Calculated properties

compound  symmetry  case  theory  remark  result  experimental value
InGa5P6  Cm  -  r2SCAN+D3(BJ)-ATM  -  volume 20.9 Å³ per atom  -
NiAs-type titanium monosulphide  -  -  DFT (PBEsol)  -  volume 14.3 Å³ per atom  volume 15.18 Å³/atom (diffraction)
MoTi3NbN5  I4mm  -  LAK  -  calculated band gap 0.00 eV  -
ReMoS2Se2  -  two-dimensional crystal, biaxial in-plane strain ε = +0.5%  DFT (PBE)  -  density of states within about 0.2 eV of the Fermi level 0.533 states/eV per atom; energy relative to the unstrained cell 0.349 meV/atom; mean in-plane stress, positive in tension 0.480 N/m  -
CoPdSi2  P21  +1% biaxial strain in the (001) plane  DFT (PBEsol)  -  longest distance from Co to its first shell of neighbours 2.902 Å; strain normal to the (001) plane -1.202 %  -
Ni2CuSn  P-6m2  -  DFT (PBEsol)  -  density of states within about 0.2 eV of the Fermi level 0.558 states/eV per atom  -
LiBiHf2O6  C2/m  (001)-plane biaxial strain: -0.8%  MACE-MPA-0+D3(BJ) (machine-learned potential)  -  energy relative to the unstrained cell 0.756 meV/atom; mean in-plane stress, positive in tension -0.991 GPa  -
ScPb2TaO6  Pmm2  -  DFT (PBEsol)  -  lattice constant a 4.012 Å; lattice constant b 8.116 Å; lattice constant c 4.168 Å; density 9.009 g/cm³; mean distance to the nearest neighbour 2.049 Å; shortest distance from Sc to its first shell of neighbours 1.989 Å  -
Hg3S2Te  C2  -  r2SCAN+D3(BJ)  -  calculated band gap 0.87 eV  -
PtRh2Al3  Cmmm  -  r2SCAN meta-GGA  doubtful: it includes the strain energy of another functional's geometry  energy of formation -1.11 eV per atom  -
HfZrSnS6  P3m1  -  SevenNet-0 (machine-learned potential)  without LO-TO splitting  top optical phonon 279 cm⁻¹  -
AlB7N8  P-6m2  at a pressure of 3 GPa  PET-OMat-S+D3(BJ) (machine-learned potential)  -  volume 9.2 Å³ per atom  -